DFT results

SSeTe2W2 (space group P3m1, trigonal), neutral W vacancy defect (next to 3 S and 3 Se), cell size N_atoms = 24
functional: r2SCAN+rVV10
remark: doubtful: the moment doesn't fit the electron count, so bands are partly filled on this k-mesh
total spin magnetic moment of the cell: 0.536 μB
largest single-site spin moment (m_max): 0.051 μB

ordered Mg0.5Zn0.5O(010) surface (space group Pmc21, orthorhombic), 11.2 Å thin film
functional: DFT-PBEsol
ionisation energy: 5.18 eV

ISSb (space group Pnma, orthorhombic)
functional: PET-MAD-S 1.6+D3(BJ) (machine-learned potential)
volume per atom: 30.0 A^3/atom
observed: volume 29.49 Å³/atom (diffraction)

CdGeH2O4 (space group Pm, monoclinic), neutral H vacancy defect (site 2 of 2), 32-atom supercell, referenced to the pure elements
functional: DFT-PBEsol
formation energy: 2.68 eV

W4Ag (space group I4/mmm), (110) surface, 9.1 Å film
functional: DFT-PBEsol
E_vac − EF: 4.98 eV

GeMg4N8Si2Sn (space group P1, triclinic)
functional: DFT (r2SCAN)
density ρ: 4.072 g/cc
nearest-neighbor distance averaged over all atoms: 1.864 Å
cell parameter a: 5.118 Å
unit-cell edge length b: 5.499 Å
lattice constant c: 6.619 Å
average distance from Ge to its 4 nearest neighbors: 1.868 Å

InGa3Se4 (space group P21/m), sheet, 1 layer
functional: HSE06@PBE
calculated minimum direct band gap: 2.690 eV

ZrSiTe (space group P4/nmm), Se substituting for Te, 1 in 16
functional: PBE+D3(BJ)
calculated energy separation between the highest filled and lowest empty states: 0.030 eV

WNbO4 (space group Cmmm), (010) surface, 14.1 Å film
functional: DFT-PBEsol
D(E) averaged from about 0.2 eV below to about 0.2 eV above EF: 0.464 states/eV per atom

spinel Ga2MgO4
functional: DFT (LDA)
calculated band gap: 3.01 eV

BaAg2HfO4 (space group C2/m), (010) surface, 5.1 Å film
functional: DFT-PBEsol
ionisation energy: 4.04 eV

hcp Ni (space group P63/mmc), (11-20) surface, 7.5 Å film
functional: DFT-PBE
surface energy: 2.18 J/m^2
observed: Ni (Fm-3m): mean surface energy 2.28 J/m² (crystal-vapor)